DFT results

| Crystal | Space group | System | Functional | Remark | Result | expt. |
|---|---|---|---|---|---|---|
| Zn3InGaO6 | R3m | at 6 GPa | PBEsol | - | a 3.256 angstrom; lattice parameter c 40.99 angstrom; mass density 6.311 g/cm3; average nearest-neighbor distance ⟨dNN⟩ 1.952 angstrom; d_min(In–first shell) 2.165 angstrom; longest In bond length in the first coordination shell 2.170 angstrom | - |
| Pb2Sn2Se3Te3 | Cm | - | LDA | - | atomic volume 28.0 Å³/atom | - |
| BaCaMg4As4 | P2/m | -0.8% biaxial strain parallel to (001) | PBEsol | - | longest Ba bond length in the first coordination shell 3.217 angstrom; lattice strain perpendicular to the (001) planes 0.493 % | - |
| Mo3ReS6Se2 | P-6m2 | +1.5% uniaxial deformation along [1-100] | PBE+D3(BJ) | - | atomic volume 18.0 Å³/atom | - |
| GaAlO3 | R32 | +2% biaxial strain parallel to (0001) | PBEsol | - | a 4.994 angstrom; lattice parameter c 13.07 angstrom; mass density 5.108 g/cm3; average nearest-neighbor distance ⟨dNN⟩ 1.920 angstrom; d_min(Al–first shell) 1.896 angstrom; longest Al bond length in the first coordination shell 1.998 angstrom | - |
| CrFe3O6 | R3 | +2% biaxial strain parallel to (0001) | PBE | doubtful | strain energy Es 8.113 meV atom⁻¹ | - |
| CdZnW2O8 | P2 | -3% uniaxial deformation along [010] | LDA | doubtful | directional harmonic mean hole mass ⟨1/mh*⟩⁻¹ 1.053 mₑ | - |
| Ga2SeS | P3m1 | - | PBE+D3(BJ) | - | atomic volume 23.0 Å³/atom | - |
| CdZnSSe | Pmm2 | - | LDA | - | Debye temperature (elastic) 251.8 K | - |
| cubic cadmium selenide | F-43m | -1% uniaxial deformation along [110] | rVV10 | - | atomic volume 30.0 Å³/atom | unstrained CdSe (P63mc): volume = 28.05 Å³/atom (diffraction) |
| Na2OsO4 | P-62m | - | PBE | - | a 9.696 angstrom; lattice parameter c 3.199 angstrom; mass density 5.743 g/cm3; average nearest-neighbor distance ⟨dNN⟩ 2.044 angstrom; d_min(Na–first shell) 2.291 angstrom; longest Na bond length in the first coordination shell 2.834 angstrom | a = 9.613, c = 3.157 Å (hexagonal, powder, 300 K, synchrotron XRD) |
| PdIn2Cu3Sn2 | Pm | on the lattice of PdAg2Cu3Sn2 | PBE | - | average nearest-neighbor distance ⟨dNN⟩ 2.707 angstrom; mean bond length between the In site and its 12 nearest neighbours 2.904 angstrom | - |
| Sn2GeSiO8 | Cmmm | (001) biaxial strain, ε∥ = +4.5%, ε⊥ = 0 | rigid-ion Morse (force field) | - | strain energy Es 66.20 meV atom⁻¹; mean in-plane stress σ∥ (positive = tensile) 19.94 GPa | - |
| half-Heusler LuPtBi | - | - | PBE | - | average DOS within approximately ±0.2 eV of the Fermi level 0.063 states/eV per atom | - |
| Gd2PdGa12 | P4/nbm | - | PBE+U | - | largest single-site spin moment (m_max) 6.940 μ_B | - |
| In2GaNSb2 | P3m1 | - | PET-MAD-S 1.6 (machine-learned potential) | - | GH 21.78 GPa; isotropic Young's modulus in the Voigt–Reuss–Hill (VRH) scheme 57.98 GPa; c11 82.00 GPa; c12 41.43 GPa; c13 39.86 GPa; c33 112.0 GPa | - |
| γ-Si3N4 | Fd-3m | - | HSE06@PBE | - | calculated min. direct gap 4.769 eV | band gap = 4.8 eV (cubic spinel, powder, soft X-ray absorption and emission spectroscopy) |
| VSe2 (vanadium diselenide) | - | 2D sheet, at the lattice parameters of MoSe2 | PBE | - | net magnetic moment μ 0.33 μ_B/atom | - |
| CsRbBr2 | P4/mmm | at the lattice parameters of CsRbCl2 | PBEsol | doubtful | directional harmonic mean hole mass ⟨1/mh*⟩⁻¹ 0.846 mₑ | - |
| PbSi4C4Sn | P3m1 | +0.8% biaxial strain parallel to (0001) | rSCAN | - | calculated bandgap energy 0.00 eV | - |
| TaP (tantalum phosphide) | P-6m2 | at 2.5 gigapascals | LAK | - | atomic volume 16.0 Å³/atom | - |
| Zr2SSeTe2 | P3m1 | at the lattice parameters of Mo2SSeTe2 | MS2 | - | average DOS within approximately ±0.2 eV of the Fermi level 0.902 states/eV per atom | - |
| V4CN3 | P3m1 | -2.25% uniaxial deformation along [11-20] | PBE | - | atomic volume 10.9 Å³/atom | - |
| W2AlN3 | Immm | at 16 GPa | PBEsol | - | a 2.788 angstrom; unit-cell parameter b 4.104 angstrom; lattice parameter c 9.481 angstrom; mass density 13.37 g/cm3; average nearest-neighbor distance ⟨dNN⟩ 2.001 angstrom; d_min(W–first shell) 2.093 angstrom | - |
| HgMgSe2 | P63mc | - | PBE+D3(BJ) | doubtful: it includes the strain energy of another functional's geometry | formation enthalpy -0.69 eV/atom | - |
| HgAsNI2 | Amm2 | - | LDA | - | calculated bandgap energy 1.29 eV | - |
| PbCaSn2O6 | P4/mmm | - | PBE | doubtful | directional harmonic mean hole mass ⟨1/mh*⟩⁻¹ 1.597 mₑ | - |
| In4PAs3 | Cmm2 | - | PBE | - | atomic volume 28.8 Å³/atom | - |
| WReS2Se2 | P-6m2 | at 6 gigapascals | PBEsol | - | net magnetic moment μ 0.04 μ_B/atom | - |
| CoNiCu2 | Pmm2 | - | EAM (force field) | - | GH 63.22 GPa; isotropic Young's modulus in the Voigt–Reuss–Hill (VRH) scheme 163.6 GPa; isotropic Poisson ratio (VRH) 0.294; aggregate compressional wave velocity VP 4.954 km/s; polycrystalline shear wave velocity 2.675 km/s; Debye temperature (elastic) 393.8 K | - |
| PtFeNi2 | R3m | - | EAM (force field) | - | incompressibility 168 GPa | - |
| Co2PdSi6 | P-3m1 | - | MACE-MPA-0 (machine-learned potential) | without LO-TO splitting | highest phonon wavenumber at q = 0 (without LO–TO splitting) 369 cm-1 | - |